Computed values

wurtzite gallium monophosphide, +1.5% biaxial strain in the (10-10) plane, other dimensions held
functional: M06-SX
calculated bandgap energy: 2.1 eV
experiment: GaP (P63mc): band gap 2.19 eV (nanostructure, film, 10 K, photoluminescence excitation)

ordered PbSi0.5Ge1.5 [Cm], on the lattice of Sn2SiGe3
functional: r2SCAN meta-GGA
nearest-neighbor distance averaged over all atoms: 2.462 Å
average distance from the Pb site to its 4 nearest neighbors: 2.715 Å

Ga5P4Sb [I-4m2]
functional: DFT (PBEsol)
remark: doubtful
static dielectric constant ε_0: 14

2H-tungsten(IV) sulfide [P63/mmc], +2.25% shear strain between [0001] and [1-100]
functional: rev-vdW-DF2
strain-induced change in total energy: 0.498 meV/atom
shear stress τ: 0.382 GPa

Ag5Al [P4/mmm], at 1.5 GPa
functional: WC
lowest zone-center optical phonon frequency (negative if imaginary): 62.49 cm-1

InAlSe3 [Cc]
functional: DFT-LDA
conduction-band effective mass: 0.14 m₀

Co2SrGe2 [I4/mmm]
functional: HSEsol
density of states within about 0.2 eV of the Fermi energy: 0.207 states/eV per atom

Pb2Hg4Se3S3 [P1], +1% biaxial strain in the (001) plane
functional: HSE06 hybrid DFT
calculated bandgap energy: 1.9 eV

CdLi2GeS3Se [Cm]
functional: r2SCAN meta-GGA
lowest zone-center optical phonon frequency (negative if imaginary): 69.09 cm-1

ordered In0.25Ga0.75Te0.75S0.25 [P3m1], +1% biaxial strain in the (0001) plane
functional: rVV10
strain-induced change in total energy: 1.403 meV/atom
average in-plane stress (tensile positive): 0.722 GPa

CuMgP [P4/nmm]
functional: TPSS
remark: doubtful: the gap is so narrow that the bands may be inverted
reciprocal of the direction-averaged inverse hole effective mass: 0.144 m₀

SnSiGe3O9 [C2]
functional: MACE-MPA-0 (machine-learned potential)
E_f: -1.9 eV atom⁻¹